Computed values

Q: What does r2SCAN meta-GGA give for ordered PbS0.5Se0.5 in P4/nmm, tetragonal?
A: The a-axis lattice constant is 4.298 Å, the lattice constant c is 12.18 Å, the mass per unit volume is 7.758 g/cc, the ⟨dNN⟩ is 2.992 Å, the shortest S–neighbor distance in the first coordination shell is 2.959 Å and the longest center-to-vertex distance in the S coordination polyhedron is 3.039 Å.

Q: What does WC give for HfZrSi2O8 in I-4m2 (at 15 GPa)?
A: The volume is 10 Å3/atom.

Task: estimate the rSCAN result for CaMgCuO3 in Imm2, orthorhombic (under 8 GPa).
Answer: electronic density of states near the Fermi level (within about 0.2 eV) 0.112 states/eV per atom

Task: estimate the vdW-DF2 result for SnPtSe4 in P2/m, monoclinic.
Answer: computed Eg 0.0 eV

Q: What does r2SCAN meta-GGA give for cadmium indium telluride (CdIn2Te4) in P1, triclinic?
A: The ΔHf is -0.5 eV per atom.

Q: What does GGA-PBE give for Ca4ScNbSe8 in C2/m, monoclinic?
A: The volume is 27 Å3/atom.

Task: estimate the GGA-PBEsol result for scandium oxide (Sc2O3) in R3m, rhombohedral (under uniaxial strain of -1% in the [1-100] direction).
Answer: volume 12 Å3/atom
In the lab, unstrained Sc2O3 (Ia-3) shows a volume of 11.89 Å³/atom (296 K, diffraction).

Task: estimate the SevenNet-l3i5+D3(BJ) (machine-learned potential) result for BiTaO4 in Cmc21 (+0.75% uniaxial strain along [100]).
Answer: volume 14 Å3/atom
Experiment gives unstrained BiTaO4 (Pnna) a volume of 13.72 Å³/atom (diffraction).

Task: estimate the GGA-PBEsol result for Al3P2As in Imm2, orthorhombic (remark: without LO-TO splitting).
Answer: highest Γ-point phonon frequency 431 cm-1

Task: estimate the PET-OMat-S (machine-learned potential) result for Mn2PI in P-6m2 (remark: not the ground state).
Answer: lowest zone-center optical phonon frequency (negative if imaginary) 59.43 cm-1

Task: estimate the SevenNet-l3i5 (machine-learned potential) result for Fe3Ni3AlSb in Amm2, orthorhombic (ε_biax = +1.5% in the (001) plane).
Answer: strain-induced change in total energy 3.258 meV/atom and average in-plane normal stress (+ tensile, − compressive) 2.730 GPa

Task: estimate the AM05 result for CdMn2SnO6 in R3.
Answer: net spin moment 0.8 μB per atom

Task: estimate the PET-OMAD-S (machine-learned potential) result for CaPb3S2Se2 in R-3m.
Answer: volume 26 Å3/atom

Q: What does GGA-PBEsol give for La2AlAs3 in P-6m2, hexagonal (under 0.5 GPa)?
A: The volumetric strain is -0.738 %.

Q: What does PET-OMAD-S (machine-learned potential) give for SrCu2PbSe4 in Ama2?
A: The ΔHf is -0.6 eV per atom.

Q: What does PET-MAD-S 1.6 (machine-learned potential) give for Au3Zn2 in R-3m?
A: The Hill-averaged shear modulus GH is 16.25 GPa, the E_VRH is 46.34 GPa, the elastic modulus C11 is 119.1 GPa, the elastic modulus C12 is 99.39 GPa, the elastic modulus C13 is 85.74 GPa and the elastic modulus C33 is 166.7 GPa.

Q: What does r2SCAN meta-GGA give for rock-salt barium selenide?
A: The volume is 37 Å3/atom.
Measurements on BaSe (Fm-3m) find a volume of 35.94 Å³/atom (diffraction).

Q: What does vdW-DF-C09 give for AgAsCl4 in P-1?
A: The volume is 23 Å3/atom.

Task: estimate the GGA-PBEsol result for In3Ga2AlSb6 in P3m1, trigonal (12% unlike-species pairs, P3m1 ordering).
Answer: energy per atom referenced to the P3m1-ordered phase with 0% unlike pairs 0.528 meV/atom

Q: What does revPBE give for In3Ag5S4 in Cm (remark: doubtful: it includes the strain energy of another functional's geometry)?
A: The ΔHf is 0.0 eV per atom.

Q: What does GGA-PBEsol give for Hf6CoNi3Si6 in Cm (-1.5% biaxial strain in the (001) plane)?
A: The a-axis lattice constant is 9.635 Å, the length of lattice vector b is 3.745 Å, the lattice constant c is 12.90 Å, the mass per unit volume is 10.52 g/cc, the ⟨dNN⟩ is 2.415 Å and the shortest Si–neighbor distance in the first coordination shell is 2.223 Å.

Q: What does TPSS give for Ga4PAs3 in Pmm2?
A: The directionally averaged hole effective mass (harmonic mean) is 0.149 m0.

Q: What does SevenNet-l3i5 (machine-learned potential) give for aluminum (Al) in Im-3m, cubic?
A: The volume is 17 Å3/atom.
Experiment gives Al (Fm-3m) a volume of 16.60 Å³/atom (diffraction).

Q: What does HSE06 hybrid DFT give for InTaAs2Cl2 in Pm (-1.6% biaxial strain in the (001) plane)?
A: The computed Eg is 0.0 eV.

Task: estimate the PW91 result for CsMnH3 in Pm-3m.
Answer: net spin moment 0.0 μB per atom

Task: estimate the PET-MAD-S 1.6 (machine-learned potential) result for ordered Sn0.25Ge0.5Si0.25O2 in Cmm2, orthorhombic.
Answer: bulk modulus K 243 GPa

Task: estimate the MACE-MPA-0 (machine-learned potential) result for FeAg in R-3m, rhombohedral (ε_biax = -0.8% in the (10-10) plane).
Answer: volume 15 Å3/atom

Q: What does DFT-LDA give for CoPdNi2Si2Ge2 in Pm, monoclinic?
A: The electronic density of states near the Fermi level (within about 0.2 eV) is 0.288 states/eV per atom.

Task: estimate the HSE06 hybrid DFT result for SnWO5 in Pm, monoclinic (+1.6% biaxial (001) strain at constant perpendicular cell length).
Answer: computed minimum direct band gap 2.399 eV

Q: What does GGA-PBEsol give for FeCoPdNi in Pmmm, orthorhombic (shear strain of +3.6% between the [001] and [100] directions)?
A: The net spin moment is 1.4 μB per atom.
Measurements on unstrained FeCoPdNi (alloy, Fm-3m) find a saturation moment per atom of 1.453 μB (50 K, isothermal magnetization).

Task: estimate the r2SCAN+SOC result for Ba3Au2 in R-3 (-1% biaxial strain in the (0001) plane).
Answer: electronic density of states near the Fermi level (within about 0.4 eV) 0.824 states/eV per atom

Task: estimate the GGA-PBE result for AgInTe2 in P-4m2 (at 1 GPa).
Answer: volumetric strain -2.458 %